CdHgI4 in C2/m; DFT-LDA (remark: doubtful); hole effective mass (harmonic mean over directions): 0.667 m_e
rhombohedral LaAlO3 in R-3c, +2% biaxial strain in the (0001) plane, other dimensions held; PET-MAD-S 1.6 (machine-learned potential); strain energy Es: 11.66 meV/atom; average in-plane stress (tensile positive): 8.280 GPa
MnFeNi2 in Pmmm; RPBE; density of states N(E) averaged over approximately EF ± 0.2 eV: 0.826 states/eV per atom; near-EF spin polarization: -47.84 %; largest local spin magnetic moment μ_spin: 3.256 Bohr magnetons
Al2GaP3 in C222, #21, -2% biaxial strain in the (010) plane; PBE0@PBE; calculated band gap: 2.73 eV
Si5C7 in Cm, #8; r2SCAN meta-GGA; lattice parameter along the a axis: 12.70 Å; length of lattice vector b: 2.769 Å; unit-cell parameter c: 7.284 Å; calculated density: 2.959 g cm⁻³; average distance from each atom to its closest neighbor: 1.707 Å; conventional unit cell angle β: 100.3 degrees
Ti3O in P312, #149, -2% biaxial strain in the (0001) plane; CHGNet 0.3.0 (machine-learned potential); average volume per atom: 13.5 A^3/atom [experiment: unstrained Ti3O (P-31c): volume = 13.72 Å³/atom (diffraction)]
ordered In0.5Ga0.5P in P3m1, #156; GFN1-xTB (tight binding); lowest zone-center optical phonon frequency (negative if imaginary): 54.29 cm^-1
HfNiAu3 in Pnma; DFT (PBE); largest local spin magnetic moment μ_spin: 0.000 Bohr magnetons
SrLi4 in P6_3/mmc, #194, +1.2% uniaxial strain along [0001]; DFT (PBE); density of states N(E) averaged over approximately EF ± 0.4 eV: 0.640 states/eV per atom; strain energy Es: 0.266 meV/atom; uniaxial stress (tension positive): 0.166 GPa
Ru7Nb5AlTi in Amm2, #38; PET-OMAD-S (machine-learned potential); average volume per atom: 15.0 A^3/atom
Nb2TaZrN4 in P-6m2, #187, +1.5% uniaxial strain along [0001]; r2SCAN meta-GGA; lattice parameter along the a axis: 3.000 Å; unit-cell parameter c: 11.35 Å; calculated density: 9.651 g cm⁻³; average distance from each atom to its closest neighbor: 2.217 Å; min. Ta–1NN distance: 2.225 Å; longest Ta–neighbour distance in the first coordination sphere: 2.225 Å
wurtzite zinc monosulfide; DFT (PBE); effective mass of electrons: 0.18 m_e [experiment: electron mass = 0.28 m_e (experimental value quoted from Madelung's 1992 compilation)]
PbSi3C4 in P3m1, #156, +1.5% uniaxial strain along [11-20]; DFT (PBE) (remark: without LO-TO splitting); highest optical phonon frequency at Γ: 873 cm^-1
cubic perovskite lead metastannate, at 4 GPa; DFT (PBEsol); lattice parameter along the a axis: 4.035 Å; calculated density: 9.448 g cm⁻³; average distance from each atom to its closest neighbor: 2.185 Å; min. Sn–1NN distance: 2.018 Å; longest Sn–neighbour distance in the first coordination sphere: 2.018 Å; volume strain εV: -2.264 % [experiment: PbSnO3 (phase not stated) at ambient pressure: density = 8.1 g/cm³]
Sc2AlN3 in C2/m, #12; DFT (PBE); average volume per atom: 10.5 A^3/atom
Hf2N2O in Cmc2_1, #36; SevenNet-0 (machine-learned potential); average volume per atom: 20.3 A^3/atom
ordered In0.75Ga0.25Te0.875S0.125 in Amm2, #38, at 2 GPa; DFT-LDA; average volume per atom: 26.3 A^3/atom
Pb2CGe in R3m, #160; r2SCAN meta-GGA; E_form: 0.40 eV atom⁻¹
cobaltous chromate (CoCrO4) in Pnma, #62, +3% shear strain between [001] and [100]; DFT (PBEsol); largest local spin magnetic moment μ_spin: 0.622 Bohr magnetons; strain energy Es: 1.649 meV/atom; shearing stress: 1.723 GPa
InSc2YN4 in R-3m, #166, -2.4% uniaxial strain along [0001]; PET-MAD-S 1.6+D3(BJ) (machine-learned potential); average volume per atom: 12.1 A^3/atom
ScCsI4 in Cmmm, #65; PET-MAD-S 1.6 (machine-learned potential); average volume per atom: 50.0 A^3/atom
monocalcium ferrite (CaFe2O4) in I4_1/amd, #141; MS2 (remark: doubtful); hole effective mass (harmonic mean over directions): 3.679 m_e
ordered W0.5Mo0.5O3 in Imma, #74, at 6 GPa; r2SCAN meta-GGA; lattice parameter along the a axis: 7.433 Å; length of lattice vector b: 7.434 Å; unit-cell parameter c: 7.845 Å; calculated density: 5.758 g cm⁻³; average distance from each atom to its closest neighbor: 1.805 Å; min. Mo–1NN distance: 1.723 Å
ordered Ge0.5Si0.5O2 in P2_1, #4; CHGNet 0.3.0 (machine-learned potential); average volume per atom: 16.0 A^3/atom